Calculated properties

Zr2CuPdAl2 (C2/m, no. 12); optB88-vdW (remark: doubtful: it includes the strain energy of another functional's geometry); ZrCuAl–ZrPdAl mixing energy (Imma endmembers as reference) 0.474 meV/atom
Ga5P2As3 (Cm), at 6 GPa; MACE-MPA-0 (machine-learned potential); atomic volume 21 A^3/atom
Ag2CdSiSe3Te (Cm, no. 8); r²SCAN; lowest optical phonon frequency at Γ (imaginary shown as negative) 27.04 1/cm
PdTe2 (P-3m1, no. 164); rVV10; atomic volume 26 A^3/atom [experiment: volume 23.90 Å³/atom (113 K, diffraction)]
ordered InAs0.6Sb0.4 (R3m, no. 160); MS0; calculated band gap 0.0 eV [experiment: InAs0.6Sb0.4 (random alloy without CuPt ordering, F-43m): band gap 0.12 eV (film, 13 K, photoluminescence)]
Y3Si2 (R-3m); optB88-vdW; enthalpy of formation -0.4 eV atom⁻¹
GaSbTeO6 (P312, no. 149); HSE (remark: without LO-TO splitting); highest phonon wavenumber at q = 0 (without LO–TO splitting) 700 1/cm
Zn2SnS4 (I-4); GGA-PBEsol; enthalpy of formation -0.6 eV atom⁻¹
BaInPdCd (R3m, no. 160); DFT-LDA; enthalpy of formation -0.5 eV atom⁻¹
Y2VPO8 (I-4m2); r²SCAN; bulk modulus B_0 143 GPa
Na2SnZrSeS3 (Pm, no. 6); HSE; calculated band gap 0.3 eV
Mg2SnSiAs4 (I-4, no. 82); r2SCAN+D3(BJ)-ATM (remark: doubtful); conduction-band effective mass 0.15 m_0
GaAl2P2As (P3m1), at 1.5 GPa; mTASK; calculated E_g (direct) 2.917 eV
Sr2ZrAlO6 (Fm-3m, no. 225); TM; enthalpy of formation -3.1 eV atom⁻¹
rock-salt BaO (Fm-3m); GGA-PBEsol; average electronic part of the relative permittivity 4.280; polarization-averaged long-wavelength refractive index 2.069; n_e − n_o 0.000 [experiment: electronic permittivity 4 (298 K), refractive index 1.98 (at 589.3 nm, 293 K)]
TaPt (P4/nmm, no. 129), ε_biax = -3% in the (100) plane; r²SCAN; atomic volume 16 A^3/atom